## Nb5C4N [R-3m]
GGA-PBEsol results
volume: 11 Å³/atom

## VMoB2 [Amm2]
GGA-PBEsol results
volume: 10 Å³/atom

## Hg2MgSTe2 [I-4m2], -0.5% biaxial strain in the (110) plane
PET-OMat-S (machine-learned potential) results
volume: 32 Å³/atom

## wurtzite CdTe [P63mc]
r2SCAN+rVV10 results
volume: 35 Å³/atom
experiment: CdTe (F-43m): volume 34.01 Å³/atom (diffraction)

## Nb4CoNi3Ge4 [I-42m]
GGA-PBEsol results
volume: 14 Å³/atom

## Fe3Ni [P2/m], -1% uniaxial strain along [100]
MEAM (force field) results
volume: 12 Å³/atom

## Cu3InSnBi [R3]
r²SCAN results
volume: 20 Å³/atom

## Y2Cu2Se [P-6m2]
r²SCAN results
volume: 21 Å³/atom